Computed values

[r²SCAN with independent particles and HSE06's gap, at 589 nm] Ba3CaMoO7 (P21): birefringence at 589 nm, if that lies below the direct gap = 0.026, refractive index at 589 nm, if that lies below the direct gap = 2.15
[r2SCAN] MgSc2O4 (R3m): electronic permittivity = 3.76, lowest optical vibration at Γ = 149 cm⁻¹, highest vibration at Γ, with the longitudinal shift = 723 cm⁻¹
[r2SCAN] LiBeP (P4/nmm): density-of-states mass of the electrons = 0.43 mₑ, electron mass in the lightest direction = 0.24 mₑ, electron mass in the heaviest direction = 1.43 mₑ, electrons' distance to the next band at their edge = 1.42 eV, density-of-states mass of the holes = 2.16 mₑ, hole mass in the lightest direction = 0.30 mₑ
[r²SCAN+rVV10] K2TeI2Br4 (I4/m): formation energy = -1.04 eV per atom
[r²SCAN+rVV10] Ca3S2Br2 (R-3m): magnetic moment = 0.00 μB per atom
[HSE06] β-Mg3As2 (P-3m1): volume = 21.2 Å³ per atom; vs lab value: Mg3As2 (Pn-3m): volume = 22.70 Å³/atom (diffraction)
[a fit to the RPA's screening (on r²SCAN's bands)] NaI (sodium iodide) (P63/mmc): inverse range of the screening = 1.13 Å⁻¹
[linear response in r²SCAN] ScCu2Tl (Fm-3m): electron-phonon coupling λ = 0.34
[RPBE] WB (tungsten monoboride) (Pnma), compare: structure: volume in RPBE = 10.65 Å³ per atom, formation energy in RPBE = -0.333 eV per atom; vs lab value: WB (I41/amd): volume = 10.27 Å³/atom (diffraction); WB (tetragonal, I41/amd): formation enthalpy = -66.1 kJ/mol (298 K)
[r2SCAN] RbScS2 (R-3m) (remark: without LO-TO splitting): highest zone-center phonon = 331 cm⁻¹
[r²SCAN+rVV10] Ba4CdZnAs4 (I222): density = 5.45 g/cm³, energy above competing phases = 25 meV/atom, cohesive energy = 3.56 eV/atom
[r2SCAN] Sc2Os3Si (P63/mmc): density = 11.89 g/cm³, energy above competing phases = 106 meV/atom, cohesive energy = 6.73 eV/atom, states at Fermi level = 0.74 per eV per atom
[r2SCAN] CaCdO2 (R-3m): electron effective mass = 0.32 electron masses
[r2SCAN] huntite-type thulium aluminum borate: density = 4.53 g/cm³, energy above competing phases = -15 meV/atom
[isotropic Eliashberg theory in r²SCAN] MgAlB4 (P6/mmm): superconducting temperature by isotropic Eliashberg theory in r2SCAN = 0.0 K; vs lab value: MgAlB4 (phase not stated): superconducting temperature = 12 K
[Boltzmann equation in r²SCAN] Ra2TiO4 (C2/m), temperature: 300: mean lattice thermal conductivity at 300 K by the Boltzmann equation in r2SCAN = 1.31 W/(m K)